{"formula": "WHfSe2Te2", "sg": "P-6m2", "case": "+2% uniaxial strain along [11-20]", "xc": "r2SCAN+D3(BJ)", "mean density of states in a window of roughly ±0.2 eV centred on E_F [states/eV per atom]": 0.258, "elastic strain energy [meV/atom]": 2.034, "axial stress under uniaxial loading (tensile positive) [GPa]": 0.963}
{"formula": "orthorhombic AlLa₃O₆", "sg": "Amm2", "xc": "GW (G₀W₀@PBE)", "calculated lowest direct band-gap energy E_dir [eV]": 4.965}
{"formula": "monoclinic AlScGaInO₆", "sg": "Cm", "case": "under biaxial strain of +1.5% in the (001) plane, other dimensions fixed", "xc": "GGA-PBE", "remark": "doubtful", "hole effective mass m_h* harmonically averaged over directions [m₀]": 2.362}
{"formula": "TiN (titanium nitride)", "xc": "rev-vdW-DF2", "bulk modulus K [GPa]": 288, "experiment": "bulk modulus = 277 GPa"}
{"formula": "antiperovskite PbCa₃O", "sg": "Pm3̄m", "xc": "r²SCAN", "ΔH_f [eV/atom]": -1.8}
{"formula": "GaAs (gallium arsenide)", "case": "biaxial ε_∥ = -1.5%, (110) plane", "xc": "PBE0", "calculated bandgap energy [eV]": 1.6, "experiment": "unstrained GaAs (sphalerite, F-43m): band gap = 1.43 eV (at Γ)"}
{"formula": "trigonal GaAuOS", "sg": "P3m1", "case": "cell parameters taken from AgGaOS", "xc": "PW91", "remark": "doubtful", "mean Fermi speed [10⁵ m/s]": 2.414}
{"formula": "monoclinic Mo₂WN₃", "sg": "C2/m", "case": "biaxial ε_∥ = +3%, (001) plane", "xc": "GGA-PBEsol", "lattice parameter a [Å]": 15.17, "cell length b [Å]": 2.913, "unit-cell edge length c [Å]": 5.580, "crystal density [g/cm^3]": 11.25, "nearest-neighbor distance averaged over all atoms [Å]": 2.176, "minimum first-shell coordination distance d_min of W [Å]": 2.167}
{"formula": "δ-tungsten mononitride", "sg": "P6̄m2", "case": "biaxial ε_∥ = -0.75%, (0001) plane", "xc": "PET-OMAD-S (machine-learned potential)", "cell volume per atom [Å³ per atom]": 10, "experiment": "unstrained WN (P-6m2): volume = 10.23 Å³/atom (diffraction)"}
{"formula": "rhombohedral Al₂AsSb", "sg": "R3m", "case": "applied [11̄00]–[0001] shear of +3%", "xc": "DFT-LDA", "lowest ω_opt(Γ) (< 0 if imaginary) [1/cm]": 55.99}
{"formula": "SbP2", "sg": "P21/m", "xc": "PBE+D3(BJ)", "cell volume per atom [Å³ per atom]": 20}
{"formula": "BP", "sg": "P-6m2", "case": "started as P-6m2", "xc": "r2SCAN+rVV10", "ΔH_f [eV/atom]": -0.1, "experiment": "BP (phase not stated): formation enthalpy = -27.6 kcal/mol (298 K, crystalline, fluorine bomb calorimetry)"}
{"formula": "LiLaTi2O6", "sg": "I-42m", "case": "at 1.5 GPa", "xc": "HSE", "calculated bandgap energy [eV]": 3.5}
{"formula": "rhombohedral Ru₁₁W", "sg": "R32", "xc": "GGA-PBEsol", "mean density of states in a window of roughly ±0.4 eV centred on E_F [states/eV per atom]": 0.890}
{"formula": "trigonal tellurium", "sg": "P3₂21", "case": "uniaxial strain ε = +0.8% along [11̄00]", "xc": "SevenNet-l3i5 (machine-learned potential)", "cell volume per atom [Å³ per atom]": 35, "experiment": "unstrained Te (P3121): volume = 33.99 Å³/atom (diffraction)"}
{"formula": "orthorhombic Ag₄NbTaSc₂", "sg": "Pmm2", "xc": "PET-OMat-S (machine-learned potential)", "ΔH_f [eV/atom]": 0.1}
{"formula": "monoclinic TiV₂HfSi₈", "sg": "Cm", "xc": "SevenNet-0 (machine-learned potential)", "remark": "doubtful: it relaxed to a cell whose proportions differ from the given one's by over 8%", "modulus of rigidity (Hill average) [GPa]": 33.37, "Young's modulus (Voigt–Reuss–Hill average) [GPa]": 92.14, "ν_H": 0.380, "longitudinal wave velocity of the polycrystalline aggregate [km/s]": 5.657, "v_t (polycrystal) [km/s]": 2.486, "Debye temperature from elastic constants [K]": 345.3}
{"formula": "trigonal ZnCdO₂", "sg": "P3m1", "case": "biaxial ε_∥ = -1.5%, (0001) plane", "xc": "SevenNet-l3i5 (machine-learned potential)", "elastic strain energy [meV/atom]": 2.795, "average in-plane stress (σ_xx + σ_yy)/2 (tensile > 0) [GPa]": -2.064}
{"formula": "hexagonal MoWS₂Se₂", "sg": "P6̄m2", "xc": "GFN1-xTB (tight binding)", "hole effective mass m_h* harmonically averaged over directions [m₀]": 1.048, "modulus of rigidity (Hill average) [GPa]": 29.95, "Young's modulus (Voigt–Reuss–Hill average) [GPa]": 75.83, "C11 [GPa]": 166.7, "C12 [GPa]": 31.82}
{"formula": "orthorhombic Mg₄Pd", "sg": "Ccce", "xc": "PET-OMat-S (machine-learned potential)", "remark": "without LO-TO splitting", "highest Γ-point phonon frequency [1/cm]": 257}
{"formula": "hexagonal LiRbS", "sg": "P6₃/mmc", "xc": "PET-OMAD-S+D3(BJ) (machine-learned potential)", "bulk modulus K [GPa]": 30}
{"formula": "Pt3PdSi4", "sg": "Pm", "case": "-1.5% uniaxial strain along [100]", "xc": "GGA-PBEsol", "lattice parameter a [Å]": 5.475, "cell length b [Å]": 3.605, "unit-cell edge length c [Å]": 5.969, "crystal density [g/cm^3]": 11.33, "nearest-neighbor distance averaged over all atoms [Å]": 2.416, "minimum first-shell coordination distance d_min of Pt [Å]": 2.409}
{"formula": "cubic AlAgGe", "sg": "F4̄3m", "xc": "MACE-MPA-0 (machine-learned potential)", "cell volume per atom [Å³ per atom]": 20}
{"formula": "monoclinic VTi₂Hf₂N₅", "sg": "C2/m", "case": "biaxial ε_∥ = -1%, (001) plane", "xc": "GGA-PBE", "mean density of states in a window of roughly ±0.2 eV centred on E_F [states/eV per atom]": 0.365}